Simulation summary

A neutral titanium monovacancy (V(Ti)) in Cs2TiBr5I [I4mm] (36-atom cell) was studied in GW (G0W0@r2SCAN), where its computed max. energy gap near EF equals 3.067 eV and its computed E_gap (HOMO-LUMO) equals 3.067 eV.
Within BEEF-vdW, an atomically thin sheet of ZrSn2Se6 (zirconium tin selenide) [R-3] (1 layer) (remark: doubtful: it includes the strain energy of another functional's geometry) is found to have a ΔHf of -0.54 eV/atom.
The (100) surface of Nb5Pd2 [I4/mmm] (4.9 Å film) was studied in r2SCAN+SOC, where its work function φ equals 3.76 eV.
S substituting for Cl in Cs2NaBiCl6 [Fm-3m] (1 in 18) was studied in HISS (remark: doubtful: the cell's symmetry or starting geometry may have kept it from a lower structure), where its computed E_gap (HOMO-LUMO) equals 0.000 eV.
Within GAM, Ti3AgTe6 (titanium silver telluride) [R-3] (remark: doubtful: it includes the strain energy of another functional's geometry) is found to have a ΔHf of -0.15 eV/atom.
Within TM, the Ti-Pt-Pd compound TiPt9Pd2 [P4/mmm] is found to have a density of states within about 0.4 eV of the Fermi energy of 1.131 states/eV per atom.
Within r2SCAN+rVV10, the (11-20) facet of Ir-Rh-Co-Al compound IrRh2CoAl4 [R-3m] (6.2 Å film) is found to have a largest on-site spin moment of 1.504 μ_B.
Within DFT-LDA, RbKGa2H2 [Cm] (remark: doubtful: it includes the strain energy of another functional's geometry) is found to have an excess enthalpy over a mechanical mixture of R-3m KGaH and R-3m RbGaH of 3.336 meV per atom.
Within DFT (r2SCAN), Hf5CN4 (110) [C2/m] (9.1 Å film) is found to have a work function φ of 3.51 eV.
Ta2S5 (tantalum sulfide) [C2/c] was studied in DFT (r2SCAN), where its ΔHf equals -0.93 eV/atom.
Sb2SeTe2 [C2/m] was studied in BLYP+D3 (remark: doubtful: the gap is so narrow that the bands may be crossed or inverted), where its computed energy gap equals 0.08 eV. As measured, Sb2SeTe2 (alloy, R-3m) has a band gap of 0.42 eV (98 K, FTIR).
HfSn2GeO8 (100) [Cmmm] (9.9 Å film) was studied in hybrid DFT (HSE06), where its nearest-neighbor distance averaged over all atoms equals 1.954 Å, its distance between the top and bottom atomic planes of the slab equals 9.056 Å and its shortest interatomic distance equals 1.804 Å.
Within DFT (PBEsol), ordered Ba0.8Sr0.2Au [P4/mmm] is found to have a lowest ω_opt(Γ) (< 0 if imaginary) of 22.57 cm-1.
The (110) surface of FePtCu2 [P4mm] (3.8 Å film) was studied in DFT (PBEsol), where its nearest-neighbor distance averaged over all atoms equals 2.447 Å, its distance between the top and bottom atomic planes of the slab equals 1.994 Å and its shortest interatomic distance equals 2.406 Å.
A (010) surface slab of Ge9C (about 8 Å thick, with Sn for the outermost Ge) was studied in DFT (r2SCAN) (remark: doubtful: this method may have relaxed the cell to another structure than the given one), where its IP equals 4.64 eV.
WTiC2 [Pmm2] was studied in DFT-LDA, where its density of states within about 0.4 eV of the Fermi energy equals 0.761 states/eV per atom.
The (010) facet of La2NiTiO6 (lanthanum nickel titanium oxide) [P21/c] (8.3 Å film) was studied in r2SCAN+rVV10, where its surface energy γ equals 1.50 J/m^2.
A boron atom occupying a phosphorus lattice site (B(P)) in palladium triphosphide [Im-3] (1 in 24) was studied in r2SCAN-L, where its density of states within about 0.4 eV of the Fermi energy equals 0.388 states/eV per atom.
The (100) surface of BaSrMgAs2 [Cmc21] (9.0 Å film) was studied in HLE16, where its IP equals 3.92 eV.
Within HSE06+D3(BJ), a phosphorus atom occupying a nitrogen lattice site (P(N)) (site 1 of 3) in N5S5Cl [C2/c] (1 in 20) is found to have a computed max. energy gap near EF of 2.112 eV and a computed E_gap (HOMO-LUMO) of 2.112 eV.
A (110) surface slab of CdSnSb2 (cadmium tin antimonide) (about 14 Å thick) was studied in DFT (PBEsol), where its computed energy gap equals 0.16 eV.
A platinum atom occupying a silver lattice site (Pt(Ag)) (next to 10 Ag and 2 Ni) in Ni-Ag compound NiAg8 [I4/mmm] (1 in 24) was studied in hybrid DFT (HSE06), where its density of states within about 0.4 eV of the Fermi energy equals 0.281 states/eV per atom.
An atomically thin sheet of LiH2N was studied in DFT (r2SCAN), where its IP equals 4.61 eV.
An arsenic atom occupying a gallium lattice site (As(Ga)) in spinel zinc gallium oxide [Fd-3m] (1 in 8) was studied in PBEsol+D3(BJ) (remark: doubtful: it includes the strain energy of another functional's geometry), where its substitution energy equals 3.54 eV.